SevenNet-l3i5+D3(BJ) (machine-learned potential) run on trigonal Ga4TeSe2S (#156) finished: volume = 25.4 Å³ per atom
MACE-MPA-0 (machine-learned potential) run on orthorhombic Zn2AuMn3 (#65) finished: volume = 14.7 Å³ per atom
r2SCAN meta-GGA run on hexagonal indium mononitride finished: volume = 15.6 Å³ per atom [measured: volume 15.39 Å³/atom (diffraction)]
r2SCAN meta-GGA run on InGaP2 (P3m1) finished: volume = 22.9 Å³ per atom